Q: What does RPA@r2SCAN give for Ta2SrO6 (P4/mmm)?
A: The ΔE_f is -3.20 eV/atom.

Q: What does GGA-PBEsol give for ordered In0.4Ga0.6P0.6As0.4 (R3m) (+0.5% (11-20) biaxial strain)?
A: The energy relative to the unstrained structure is 0.527 meV atom⁻¹ and the ⟨σ_∥⟩ (tension positive) is 0.722 GPa.

Task: estimate the r²SCAN result for Ga2Sc6C (Fm-3m).
Answer: ΔE_f -0.61 eV/atom

Task: estimate the rSCAN result for CrAs2 (P63/mmc).
Answer: calculated VBM–CBM gap 0.00 eV

Task: estimate the LDA result for HfZr2S2Se4 (P3m1) (remark: doubtful: the gap is so narrow that the bands may be inverted).
Answer: hole conductivity effective mass (directional harmonic mean) 0.243 mₑ

Q: What does GGA-PBEsol give for Ir3Mg (Imm2)?
A: The DOS within ~0.2 eV of E_F is 0.469 states/eV per atom, the Fermi velocity averaged over the Fermi surface is 5.517 10⁵ m/s, the G_VRH is 138.8 GPa, the polycrystalline Young's modulus (Hill) is 356.0 GPa, the Poisson's ratio ν_H in the Hill approximation is 0.283 and the polycrystalline longitudinal elastic wave velocity v_l is 5.116 km/s.

Task: estimate the GGA-PBEsol result for ordered Mg1.5Zn0.5YSi2 (Fmmm).
Answer: V/N 19.0 A^3/atom

Q: What does GGA-PBEsol give for RbCdClBr2 (P21/m) (+0.75% biaxial strain in the (001) plane) (remark: without LO-TO splitting)?
A: The highest optical phonon frequency at Γ is 253 cm-1.

Q: What does GGA-PBEsol give for In2ZnLaAl (I-4m2) (remark: without LO-TO splitting)?
A: The highest optical phonon frequency at Γ is 251 cm-1.

Task: estimate the LDA result for chalcopyrite SnZnP2 (+2.4% (100) biaxial strain).
Answer: calculated VBM–CBM gap 0.40 eV
As measured, unstrained SnZnP2 (I-42d) has a band gap of 1.66 eV (298 K, direct).

Q: What does PET-OMat-S (machine-learned potential) give for MgHgBeSe3 (Imm2)?
A: The V/N is 24.6 A^3/atom.

Task: estimate the r²SCAN result for B3As2Sb (Imm2) (+2.4% (010) biaxial strain).
Answer: energy relative to the unstrained structure 16.59 meV atom⁻¹ and ⟨σ_∥⟩ (tension positive) 7.081 GPa

Task: estimate the mTASK result for In4RbI5 (I4/m).
Answer: hole conductivity effective mass (directional harmonic mean) 0.561 mₑ

Task: estimate the DSH result for Hg2GeTe4 (I-4).
Answer: calculated VBM–CBM gap 0.91 eV
When it is measured, the band gap is 0.4 eV (polycrystal, Goldsmid-Sharp estimate from the measured Seebeck maximum).

Task: estimate the GGA-PBEsol result for ordered Mg0.875Zn0.125O (Pmmm).
Answer: V/N 9.4 A^3/atom

Task: estimate the MS-PBEl result for GaGeP (P3m1) ([0001], [11-20] shear strain component = +3%).
Answer: energy relative to the unstrained structure 2.137 meV atom⁻¹ and stress in shear 1.474 GPa

Task: estimate the PET-OMat-S (machine-learned potential) result for InLa2N (P63/mmc).
Answer: V/N 25.6 A^3/atom

Q: What does LDA give for AgCuLa4Mg6 (Fmm2)?
A: The calculated VBM–CBM gap is 0.00 eV.

Q: What does GGA-PBEsol give for Zn2Si (P-3m1)?
A: The elastic stiffness constant C44 is 17.22 GPa, the direction-averaged Drude plasma frequency is 11.83 eV, the basal-plane Drude plasma energy ħω_p is 11.73 eV, the ω_p ∥ c is 12.03 eV, the direction-averaged ρλ is 5.634 10⁻¹⁶ Ω m² and the ρ_0λ within the basal plane is 5.660 10⁻¹⁶ Ω m².

Task: estimate the HSE result for ordered Ga0.625In0.375As (P3m1).
Answer: calculated minimum vertical band gap 0.624 eV

Q: What does GW (G0W0 from r2SCAN) give for Sr2AgO2I (R-3m) (on the lattice of Sr2AgO2Br)?
A: The calculated VBM–CBM gap is 4.14 eV.

Q: What does GGA-PBEsol give for ordered Mg0.5Zn0.5O (P3m1) (+4.5% uniaxial deformation along [0001])?
A: The V/N is 12.0 A^3/atom.

Task: estimate the MS1 result for TiRu3B (Pm-3m).
Answer: DOS within ~0.2 eV of E_F 0.407 states/eV per atom

Task: estimate the GGA-PBEsol result for ZnCN2 (I-42d) (uniaxial [110] strain of -1.5%, laterally clamped) (remark: without LO-TO splitting).
Answer: highest optical phonon frequency at Γ 2101 cm-1